First-principles data

[DFT (PBEsol)] MgCd₃Se₃Te (Amm2) (remark: without LO-TO splitting): highest phonon wavenumber at q = 0 (without LO–TO splitting) = 256 cm-1
[BLYP] MgRh₄In₃ (Cmmm) (remark: doubtful: it includes the strain energy of another functional's geometry): formation energy = -0.35 eV atom⁻¹
[DFT (PBEsol)] Au₄Zn₂Al (I4/mmm), +0.8% biaxial strain in the (001) plane: cell volume per atom = 16.8 Å³/atom
[hybrid DFT (HSE06)] Sc₆Ga₂N (Fm3̄m) (remark: without LO-TO splitting): highest phonon wavenumber at q = 0 (without LO–TO splitting) = 497 cm-1
[WC] Y₃Rh₂Pt (P4/mmm) (remark: doubtful): density of states N(E) averaged over approximately EF ± 0.2 eV = 0.430 states/eV per atom
[DFT (PBEsol)] Ca3NiMnO6 (R-3c) (remark: not the ground state): formation energy = -2.35 eV atom⁻¹
[rMS-RPBEl] Mn3N2 (I4/mmm), +3% uniaxial strain along [001] (remark: not the ground state): density of states N(E) averaged over approximately EF ± 0.2 eV = 0.794 states/eV per atom, spin polarization P close to the Fermi level = -10.14 %, largest local magnetic moment (spin contribution) = 2.960 Bohr magnetons [measured: unstrained Mn3N2 (I4/mmm): ordered moment 3.4 μB (for Mn, 11 K, neutron powder diffraction)]
[rSCAN] Mn₂RuGaN (P4/mmm): density of states N(E) averaged over approximately EF ± 0.2 eV = 0.658 states/eV per atom, spin polarization P close to the Fermi level = -26.18 %, largest local magnetic moment (spin contribution) = 2.532 Bohr magnetons